First-principles data

formula  symmetry  system  functional  remark  result  measured
WO2Cl  P4/mmm  -0.8% biaxial strain in the (001) plane  DFT (LDA)  -  D(E) averaged from about 0.2 eV below to about 0.2 eV above EF 0.336 states/eV per atom; average Fermi velocity 6.422 10⁵ m/s; strain energy 4.176 meV/atom; mean biaxial stress (tension positive) -4.996 GPa  -
Sn3Si2GeO12  P2, #3  -  rigid-ion Morse (force field)  -  V/N 15.2 Å3/atom  -
PbAl2ZrO6  P4/mmm, #123  -  DFT (PBE)  -  V/N 10.4 Å3/atom  -
Pb4Sn2P2O13  Imm2, #44  -  SevenNet-l3i5 (machine-learned potential)  -  V/N 13.0 Å3/atom  -
SnReSe4  P3m1  -  rev-vdW-DF2  -  a-axis lattice constant 3.691 Å; unit cell dimension c 11.97 Å; mass per unit volume 7.299 g cm⁻³; mean nearest-neighbor separation 2.631 Å; shortest center-to-vertex distance in the Sn coordination polyhedron 2.697 Å; maximum first-shell bond length around tin 2.703 Å  -
WTiAl10  P312, #149  -  DFT (PBE)  -  V/N 15.9 Å3/atom  -
Sn5Ge3Pb2  Cm, #8  -  PET-MAD-S 1.6 (machine-learned potential)  -  ΔHf 0.09 eV/atom  -
alpha-Ti  -  -  EAM (force field)  -  V/N 17.9 Å3/atom  volume = 17.64 Å³/atom (diffraction)
HfTiNbN3  P-3m1, #164  -3% uniaxial strain along [0001]  DFT (PBEsol)  -  calculated energy band gap 0.00 eV  -
Zn5S2SeTe2  I-4m2, #119  -  DFT (PBE)  without LO-TO splitting  maximum zone-center phonon frequency (no LO-TO splitting) 284 cm-1  -
WNb2C3  P-3m1, #164  at 7.5 GPa  CHGNet 0.3.0 (machine-learned potential)  -  V/N 10.8 Å3/atom  -
cubic perovskite BaNbO3  Pm-3m  -  DFT (r2SCAN)  -  V/N 13.8 Å3/atom  volume = 13.18 Å³/atom (diffraction)
Ru3Si2  P-6m2, #187  -  DFT (r2SCAN)  -  mass per unit volume 8.166 g cm⁻³; mean nearest-neighbor separation 2.421 Å; a-axis lattice constant 4.029 Å; unit cell dimension c 5.199 Å; d_avg (Si site to first-shell neighbours) 2.538 Å  -
NbSSe  P-6m2, #187  P-6m2 order with 5% unlike pairs  PBE+D3(BJ)  -  mass per unit volume 5.843 g cm⁻³; mean nearest-neighbor separation 2.516 Å; a-axis lattice constant 3.360 Å; unit cell dimension c 23.71 Å  -
cubic CaSnO3  -  -  DFT (PBEsol)  -  polycrystalline shear modulus in the Voigt-Reuss-Hill approximation 83.90 GPa; VRH Young's modulus 209.4 GPa; elastic stiffness constant C11 281.5 GPa; elastic stiffness constant C12 67.21 GPa; elastic stiffness constant C44 71.18 GPa  CaSnO3 (Pnma): shear modulus = 88 GPa (powder, ultrasonic interferometry)
BeAu2  I4/mmm, #139  -  DFT (LDA)  -  D(E) averaged from about 0.2 eV below to about 0.2 eV above EF 0.249 states/eV per atom; average Fermi velocity 11.05 10⁵ m/s  -
TaNbSSe3  P3m1, #156  -  DFT (PBEsol)  -  D(E) averaged from about 0.2 eV below to about 0.2 eV above EF 0.846 states/eV per atom  -
CdZn5S6  P3m1  -1.5% biaxial strain in the (0001) plane  DFT (PBEsol)  -  V/N 19.7 Å3/atom  -
TiTaRu2  P4/mmm, #123  +1% biaxial strain in the (110) plane  PET-MAD-S 1.6 (machine-learned potential)  -  V/N 15.4 Å3/atom  -
Zn2GaSc3O8  R-3m, #166  on the lattice of Zn2GaAl3O8  DFT (PBEsol)  -  static dielectric constant 11.7  -
cubic SrVO3  Pm-3m, #221  -  DFT (PBEsol)  -  V/N 11.1 Å3/atom  volume = 11.32 Å³/atom (diffraction)
Cs2HgCl4  P2_1, #4  -  HSE06@PBE  -  calculated lowest direct bandgap 4.347 eV  -
RhTe2  Pnnm, #58  -  DFT (PBEsol)  -  maximum first-shell bond length around tellurium 2.963 Å  -
Mo2WS9  P-3m1, #164  -  DFT (PBEsol)  -  D(E) averaged from about 0.4 eV below to about 0.4 eV above EF 0.668 states/eV per atom  -